Computed values

According to r²SCAN, CaCu5 (P6/mmm, No. 191) (+1.5% biaxial strain in the (0001) plane) has a volume of 15.0 Å³/atom.
In the lab, In6Se7 (P21) at ambient pressure shows a volume of 25.55 Å³/atom (diffraction). According to GGA-PBEsol, In6Se7 (P2_1/m, No. 11) (at 1.5 GPa) has a volume of 24.5 Å³/atom.
According to SevenNet-0 (machine-learned potential), GeSi2 (P-3m1) (+2% biaxial strain in the (0001) plane, other dimensions held) has an E_strained − E_unstrained of 9.301 meV per atom and a mean biaxial stress (tension positive) of 3.326 GPa.
Experimentally, Ga0.75Al0.25N (alloy, P63mc) has a band gap of 3.95 eV (film, 106 nm, 300 K, spectroscopic ellipsometry). According to r²SCAN, ordered Ga0.75Al0.25N (Pm, No. 6) has a calculated lowest direct bandgap of 2.881 eV.
According to GGA-PBEsol, MoSe2Te2Ti (P3m1, No. 156) (remark: doubtful: it includes the strain energy of another functional's geometry) has a heat of formation of -0.61 eV per atom.
At the GGA-PBEsol level, AsCdTb (P-6m2, No. 187) (on the lattice of TbInAs) shows a magnetic moment per atom of 1.96 Bohr magnetons per atom.
According to GGA-PBE, Zr3Zn (Pmm2) (remark: doubtful) has an average Fermi velocity of 2.180 10⁵ m/s.
At the GFN1-xTB (tight binding) level, alpha-titanium (+1% biaxial strain in the (0001) plane, other dimensions held) (remark: without LO-TO splitting) shows a highest-frequency Γ mode without LO–TO splitting of 297 cm^-1.
At the PET-OMAD-S (machine-learned potential) level, ordered Si0.125Ge0.875 (P-43m, No. 215) shows a bulk elastic modulus of 67 GPa.
At the BLYP level, ordered AlP0.75As0.25 (R3m, No. 160) (+2.25% shear strain between [1-100] and [0001]) shows a calculated band gap of 1.65 eV.
According to GGA-PBEsol, FeOF (iron(III) oxyfluoride) (Pmn2_1, No. 31) (-2.4% biaxial strain in the (001) plane) has a volume of 10.5 Å³/atom.
In the lab, Si2N2O (Cmc21) shows a volume of 11.70 Å³/atom (diffraction). According to PET-OMat-S (machine-learned potential), sinoite (disilicon dinitride oxide) has a volume of 12.2 Å³/atom.